Simulation summary

We ran PET-OMat-S (machine-learned potential) on AlB3Sb4 (Amm2, No. 38) (remark: without LO-TO splitting) and found that its top zone-centre optical mode is 555 1/cm.
When Co4NbSc (F-43m, No. 216) is calculated with MACE-MPA-0 (machine-learned potential) (remark: without LO-TO splitting), the top zone-centre optical mode is 303 1/cm.
When InPtTi6 (Pm-3, No. 200) is calculated with HSE06 (remark: without LO-TO splitting), the top zone-centre optical mode is 336 1/cm.
We ran PBEsol on L12 Al3Ti (Pm-3m, No. 221) (-1% uniaxial strain along [110]) (remark: without LO-TO splitting) and found that its top zone-centre optical mode is 360 1/cm.
We ran HSE06 on TaPd6Zn (P4/mmm) (remark: without LO-TO splitting) and found that its top zone-centre optical mode is 217 1/cm.
We ran PET-OMAD-S (machine-learned potential) on NbSi2Zr3 (Cmcm, No. 63) (remark: without LO-TO splitting) and found that its top zone-centre optical mode is 342 1/cm.
When Ca4ClHN2 (R-3m, No. 166) is calculated with PET-OMAD-S (machine-learned potential) (remark: without LO-TO splitting), the top zone-centre optical mode is 813 1/cm.
When AlAuCo (F-43m, No. 216) is calculated with PET-OMat-S (machine-learned potential) (remark: not the ground state; without LO-TO splitting), the top zone-centre optical mode is 238 1/cm.
When SnSiO3 (P2/c) is calculated with r2SCAN (remark: without LO-TO splitting), the top zone-centre optical mode is 1149 1/cm.
When Y2PdAu3Ga4 (P-4m2) is calculated with PET-OMat-S (machine-learned potential) (remark: without LO-TO splitting), the top zone-centre optical mode is 228 1/cm.
When La3Rh4Ga4 (Immm) is calculated with PET-OMAD-S (machine-learned potential) (remark: doubtful: it relaxed to a cell whose proportions differ from the given one's by over 8%; without LO-TO splitting), the top zone-centre optical mode is 237 1/cm.
We ran MACE-MPA-0 (machine-learned potential) on AlBr6Mg (Fm-3m, No. 225) (remark: without LO-TO splitting) and found that its top zone-centre optical mode is 233 1/cm.
When CuZr (Pm-3m, No. 221) is calculated with LDA (remark: without LO-TO splitting), the top zone-centre optical mode is 162 1/cm.
We ran PBEsol on NiPtIr12 (P-1) (remark: without LO-TO splitting) and found that its top zone-centre optical mode is 206 1/cm.
When LaMgO4Y (Aem2, No. 39) is calculated with MACE-MPA-0 (machine-learned potential) (remark: without LO-TO splitting), the top zone-centre optical mode is 636 1/cm.
When Au4Li2Y (I4/mmm, No. 139) is calculated with PET-OMAD-S (machine-learned potential) (remark: without LO-TO splitting), the top zone-centre optical mode is 440 1/cm.
We ran HSE06 on Sc5Ga4 (C2/m) (remark: without LO-TO splitting) and found that its top zone-centre optical mode is 273 1/cm.
We ran r2SCAN on alpha-La2O6W (-1.5% biaxial strain in the (001) plane) (remark: without LO-TO splitting) and found that its top zone-centre optical mode is 895 1/cm.
We ran r2SCAN+D3(BJ) on ordered GaSe0.5S0.5 (R3m, No. 160) (-1% biaxial strain in the (0001) plane) (remark: without LO-TO splitting) and found that its top zone-centre optical mode is 349 1/cm. Experimentally, unstrained GaSe0.5S0.5 (alloy, layered hexagonal, P63/mmc) has a highest zone-centre phonon of 340 cm⁻¹ (Raman spectroscopy).
When Al2O4Sr (Ama2, No. 40) is calculated with rigid-ion Morse (force field) (remark: without LO-TO splitting), the top zone-centre optical mode is 868 1/cm.
When AgSi2Ti (P4/nmm, No. 129) is calculated with HSE06 (remark: without LO-TO splitting), the top zone-centre optical mode is 311 1/cm.
When GaGe2Ir3 (P6/mmm, No. 191) is calculated with MACE-MPA-0 (machine-learned potential) (remark: without LO-TO splitting), the top zone-centre optical mode is 237 1/cm.
We ran SevenNet-0 (machine-learned potential) on Ba3Ge2O6Sr (P-3m1, No. 164) (remark: without LO-TO splitting) and found that its top zone-centre optical mode is 639 1/cm.
When Y2CoNi4Sn3 (P-4m2) is calculated with PET-OMat-S (machine-learned potential) (remark: without LO-TO splitting), the top zone-centre optical mode is 252 1/cm.
When CdHgSTe (R3m, No. 160) is calculated with PBEsol (remark: without LO-TO splitting), the top zone-centre optical mode is 269 1/cm.
We ran PBEsol on Cd2Hg2S3Se (Pm, No. 6) (remark: without LO-TO splitting) and found that its top zone-centre optical mode is 281 1/cm.
When CoGaSc3 (P63/mmc, No. 194) is calculated with MACE-MPA-0 (machine-learned potential) (remark: without LO-TO splitting), the top zone-centre optical mode is 288 1/cm.
When PoSe2 (R-3m) is calculated with r2SCAN+rVV10 (remark: without LO-TO splitting), the top zone-centre optical mode is 201 1/cm.
When ReTa8 (I4/mmm, No. 139) is calculated with PET-OMat-S (machine-learned potential) (remark: without LO-TO splitting), the top zone-centre optical mode is 156 1/cm.
We ran SevenNet-0 (machine-learned potential) on LuBiK2F8 (P4/mmm) (remark: without LO-TO splitting) and found that its top zone-centre optical mode is 424 1/cm.
When HgGaBr4 (P-1) is calculated with PET-OMAD-S+D3(BJ) (machine-learned potential) (remark: without LO-TO splitting), the top zone-centre optical mode is 292 1/cm.
When C20H8S2 (P21/c, No. 14) (at 3 GPa) is calculated with r2SCAN+D3(BJ) (remark: without LO-TO splitting), the top zone-centre optical mode is 3249 1/cm.